Computed values

| formula | symmetry | system | functional | remark | result | observed |
|---|---|---|---|---|---|---|
| AlS (aluminum monosulfide) | I4/mcm, #140 | at 2 GPa | LDA | - | volume per atom 18.3 Å³/atom | - |
| SnGeTi2O8 | P3, #143 | at 1.5 GPa | MACE-MPA-0 (machine-learned potential) | - | volume per atom 21.4 Å³/atom | - |
| Ga4TeSeS2 | - | sheet | PBE | doubtful | valence band maximum below the vacuum level 5.38 eV | - |
| PdIrGe | P6_3/mmc, #194 | at 16 GPa | PBEsol | - | electronic DOS in a window of about ±0.2 eV centered on the Fermi energy 0.485 states/eV per atom | - |
| WMoV2O8 | Cmmm, #65 | - | PET-OMat-S (machine-learned potential) | doubtful: it relaxed to a cell whose proportions differ from the given one's by over 8% | VRH shear modulus G 65.20 GPa; VRH Young's modulus 176.1 GPa | - |
| Ac2ZnGe | Fm-3m, #225 | - | r2SCAN | - | formation enthalpy -0.46 eV/atom | - |
| CoRh2O4 (cobalt rhodite) | Fd-3m, #227 | at 6 GPa | r2SCAN | - | calculated energy gap 1.06 eV | - |
| 3C-silicon carbide | - | +1% biaxial strain in the (001) plane, other dimensions held | PBEsol | - | wavenumber of the lowest-lying optical phonon at the Brillouin zone centre (negative if imaginary) 768.0 cm⁻¹; orientationally averaged electronic relative permittivity εr,∞ 7.127; static refractive index n(0) averaged over directions 2.670; birefringence (ne − no) -0.007 | unstrained SiC (3C, F-43m): refractive index = 2.7 (at 500 nm); unstrained SiC (F-43m): electronic permittivity = 6.52; unstrained SiC (phase not stated): size of the birefringence = 0.043 (single crystal, at 589 nm) |